- Si2CN4 in Aea2, No. 41, +1.2% isotropic strain within the (001) plane: PBE computed E_g 4.4 eV
- tetragonal perovskite SrHfO3: SCAN computed E_g 4.6 eV; vs lab value: SrHfO3 (cubic perovskite, Pm-3m): band gap = 6.1 eV
- Al3PAs2 in Imm2, No. 44, +2% strain applied along the [010] axis: GW (G₀W₀@PBE) computed E_g 2.0 eV
- LiBiO2 in P4mm, No. 99, (100) in-plane biaxial strain of +4.5%, no out-of-plane cell relaxation: LDA computed E_g 1.4 eV
- InAlB2N4 in R3m, No. 160: vdW-DF-C09 computed E_g 0.9 eV
- monoclinic Li2CO3, +0.8% isotropic strain within the (001) plane: PBE computed E_g 5.1 eV; vs lab value: unstrained Li2CO3 (C2/c): optical gap = 7.5 eV (roughly, between 7.1 and 7.6 eV by the onset's assumed shape, at 295 K, by reflection electron energy loss spectroscopy)
- ZrSSe in P3m1, No. 156: GFN1-xTB (tight binding) (remark: doubtful: it relaxed to a cell whose proportions differ from the given one's by over 8%) computed E_g 0.3 eV; vs lab value: ZrSSe (alloy, P-3m1): band gap = 1.32 eV (optical absorption)
- BaPbZr2O6 in Pmm2, No. 25: GW (G₀W₀@PBE) computed E_g 4.6 eV
- Li6NBr3 in I4/m, No. 87, I4/m starting geometry: MS2 computed E_g 2.7 eV
- ZrSnS4 in C2/m, No. 12: PBEsol computed E_g 0.0 eV
- FeNiP in Pm, No. 6: PBEsol computed E_g 0.0 eV
- MgCd2ZnS4 in P3m1: PBE computed E_g 1.7 eV